[PBEsol] (11-20)-oriented InGaNSb surface (space group R3m), thickness t = 5.8 Å: surface energy γ = 0.50 J m-2
[LDA] GeBiSbSe4 (space group R3m) (remark: without LO-TO splitting): highest Γ-point phonon frequency = 209 1/cm
[LDA] (001)-oriented LaYO3 surface (space group C2/m), thickness t = 11.4 Å: electron affinity (EA) = 1.78 eV
[optB88-vdW] ReWS2Se2 (space group P-6m2) (remark: doubtful: it includes the strain energy of another functional's geometry): enthalpy of mixing ΔH_mix from the P-6m2 end members WSSe and ReSSe = -20.63 meV/atom
[SevenNet-0 (machine-learned potential)] LiAg3C2O6 (space group P1): bulk modulus B = 33 GPa
[PBE] In3AlGa2N6 (space group Cm) (remark: doubtful: it includes the strain energy of another functional's geometry): enthalpy of mixing ΔH_mix from the Cm end members InGaN2 and InAlN2 = 6.875 meV/atom
[LDA] Nb2O5 (space group Pmmn) (remark: doubtful: it includes the strain energy of another functional's geometry): formation energy = -3.00 eV/atom; vs observed: Nb2O5 (monoclinic): formation enthalpy = -1897 kJ/mol (298 K)
[PBE+rVV10L] SnGe5N8 (space group R-3m), substitutional C impurity at the N site (next to 4 Ge), substituted fraction x = 1/16 (remark: doubtful: it includes the strain energy of another functional's geometry): ΔE_sub = 2.73 eV
[PET-MAD-S 1.6 (machine-learned potential)] ScAgGe (space group P-62m), (10-10) surface, 9.8 Å film: surface energy γ = 1.52 J m-2
[r²SCAN] NiPdSi2 (space group P21): formation energy = -0.28 eV/atom
[PBEsol] AgCuSn (space group I4/mmm), (001) surface, 18.9 Å film: E_vac − EF = 4.48 eV
[PET-MAD-S 1.6 (machine-learned potential)] Al8C3Si2Ge (space group Cm): max. Γ phonon freq. (computed cell) = 775.6 1/cm
[LDA] In2GaP3 (space group P3m1), neutral vacancy on the Ga sublattice, supercell size: 24 atoms, reference: pure elements (remark: doubtful: it includes the strain energy of another functional's geometry): E_form = 4.12 eV
[GFN1-xTB (tight binding)] Al6GaBAs8 (space group P3m1): C44 = 22.61 GPa, max. Γ phonon freq. (computed cell) = 593.7 1/cm
[PBEsol] CoNiGeSi (space group Pmm2), (110) surface, 4.4 Å film (remark: doubtful: the cells may differ in a second way, such as a distortion that only some of them made, so their differences needn't come from the stated change): DOS within ~0.2 eV of EF = 0.897 states/eV per atom
[PBEsol] Mg4Zn4Te7Se (space group Pm): calculated VBM–CBM gap = 1.04 eV
[PBEsol] (010)-oriented Ti3MoN2 surface (space group Imm2), thickness t = 8.3 Å: surface energy γ = 2.12 J m-2
[PBEsol] (11-20)-oriented Si2GeSn surface (space group R3m), H-terminated 8.2 Å slab: surface energy referenced to the bulk and molecular H2 = 0.225 J m-2
[AM05] AgBr (space group F-43m): longitudinal sound velocity vl (polycrystalline) = 2.708 km s⁻¹, speed of sound (shear waves, polycrystal) = 0.896 km s⁻¹, Debye temperature derived from elastic moduli = 97.45 K; vs observed: AgBr (Fm-3m): longitudinal speed of sound = 3.06 km/s (low temperature, LA phonon velocity near zone centre), Debye temperature = 140 K (calorimetric, fit at T near theta/2)
[PBE] CdMnTe2 (space group P-3m1), (11-20) surface, 8.5 Å film: net magnetization = 1.25 Bohr magnetons per atom
[PBE] Li2F (space group P-3m1), (11-20) surface, 5.8 Å film: mean distance to the closest neighbouring atom = 1.864 Å, vertical distance between the film's topmost and bottommost nuclei = 4.251 Å, separation of the closest pair of atoms = 1.831 Å
[GW (G0W0 from PBE)] Cd2HfSiO6 (space group Cm): calculated VBM–CBM gap = 3.28 eV
[PBEsol] Ti7PtSi8 (space group Pm), substitutional As impurity at the Si site (site 1 of 8), substituted fraction x = 1/16: DOS within ~0.4 eV of EF = 0.570 states/eV per atom
[PBEsol] AuCuIn8 (space group C222), (010) surface, 17.9 Å film (remark: doubtful): DOS within ~0.2 eV of EF = 0.385 states/eV per atom
[HSE06@PBE] Mg2ClBr3 (space group P2/m), freestanding sheet, 1L: electron affinity (EA) = 2.01 eV
[r²SCAN] InAlAs2 (space group P1), neutral vacancy on the As sublattice (site 1 of 6), supercell size: 24 atoms, reference: pure elements: E_form = 3.85 eV
[PBE] CdHfO3 (space group R32), neutral antisite Hf on the Cd sublattice, supercell of 30 atoms: average outward displacement of the defect's nearest neighbors = -0.380 Å, largest displacement of a host atom = 0.705 Å
[revPBE] (100)-oriented Ni2GeSi surface (space group P2_1), thickness t = 9.3 Å: E_vac − EF = 4.34 eV
[LDA] Co2Ge (space group Pnma): DOS within ~0.4 eV of EF = 1.029 states/eV per atom, spin polarization near EF = -31.37 %, maximum site-projected spin moment = 0.715 μ_B
[PBE] Si4Ge3C (space group P-43m), neutral antisite Si on the Ge sublattice, supercell size: 32 atoms, reference: pure elements: E_form = -0.14 eV
[HSEsol] tetradymite (Bi2Te2S), freestanding sheet, 2-layer stack: calculated minimum direct band gap = 1.049 eV; vs observed: bulk Bi2Te2S (R-3m): band gap = 0.22 eV (polycrystal, from the Seebeck coefficient against temperature)
[rev-vdW-DF2] (10-10)-oriented AlInO3 surface (space group P6_3/mmc), thickness t = 5.7 Å: calculated VBM–CBM gap = 1.48 eV